hybrid DFT (HSE06) gives orthorhombic NiGe (Pnma) (+1.6% biaxial strain in the (010) plane) an average volume per atom of 13.3 Å³/atom. Experiment gives unstrained NiGe (Pnma) a volume of 13.40 Å³/atom (diffraction). DFT (r2SCAN) gives Hf2S (P63/mmc) a ρ_0λ along c of 26.63 10⁻¹⁶ Ω m². DFT-PBEsol gives Ir₂ZnAl (Fm-3m, #225) an average volume per atom of 13.3 Å³/atom. rev-vdW-DF2 gives V5Ni (Cmmm) (at 1.5 GPa) a density of states within about 0.2 eV of the Fermi energy of 1.241 states/eV per atom. DFT-PBEsol gives Zr₃Cd₃Cu₂ (P-62m, #189) a bulk modulus B of 105 GPa. PET-OMat-S+D3(BJ) (machine-learned potential) gives SiP (P-3m1, #164) ((0001)-plane biaxial strain: -1%) an average volume per atom of 19.1 Å³/atom. As measured, unstrained SiP (Cmc21) has a volume of 20.64 Å³/atom (293 K, diffraction). RPA@r²SCAN gives TiPtSi (P6₃mc, #186) an E_form of -0.89 eV per atom. DFT-PBEsol gives BaCa2P2 (P-3m1) (remark: without LO-TO splitting) a highest phonon wavenumber at q = 0 (without LO–TO splitting) of 247 cm⁻¹.